Simulation summary

[PBE+D3(BJ)] Ba2AgSb (space group Fm-3m), +1% biaxial strain in the (110) plane, other dimensions held: calculated smallest valence-to-conduction band gap at the same k-point = 0.563 eV
[GGA-PBEsol] Al₂SeS, 2D sheet: calculated smallest valence-to-conduction band gap at the same k-point = 2.041 eV
[r²SCAN] gamma-lithium aluminum oxide: calculated smallest valence-to-conduction band gap at the same k-point = 5.465 eV
[PBE0] wurtzite cadmium(II) oxide (space group P6₃mc, hexagonal), +2% biaxial strain in the (0001) plane: calculated smallest valence-to-conduction band gap at the same k-point = 1.819 eV; vs observed: unstrained CdO (Fm-3m): smallest direct gap = 2.28 eV (100 K, thermoreflectance)
[optB88-vdW] scheelite strontium tungstate (space group I4₁/a, tetragonal), +3.6% uniaxial strain along [001], other dimensions held: calculated smallest valence-to-conduction band gap at the same k-point = 4.452 eV
[SCAN] SnTi₂SrO₆ (space group Fm3̄m, cubic): calculated smallest valence-to-conduction band gap at the same k-point = 1.936 eV
[PBE0@PBE] ZnMg₂CdS₃Se (space group Cm, monoclinic), +2.4% biaxial strain in the (001) plane, other dimensions held: calculated smallest valence-to-conduction band gap at the same k-point = 3.517 eV
[HSEsol] AlScY₂O₆ (space group P6̄m2, hexagonal): calculated smallest valence-to-conduction band gap at the same k-point = 4.828 eV